First-principles data

monoclinic Ga2Al2P3As [Pm, no. 6] / PBEsol / electron effective mass m* 0.31 m0
hexagonal ZnS [P63mc, no. 186], under biaxial strain of +1.6% in the (11-20) plane / vdW-DF-C09 / electron effective mass m* 0.17 m0 [expt.: unstrained ZnS (F-43m): electron mass 0.2 m_e (infrared cyclotron resonance in pulsed fields)]
tetragonal SnMgO2 [P4mm, no. 99] / r2SCAN+rVV10 / electron effective mass m* 0.49 m0
fluorite CdF2 [Fm-3m] / PBE+D3 / electron effective mass m* 0.38 m0 [expt.: electron mass 0.4 m_e]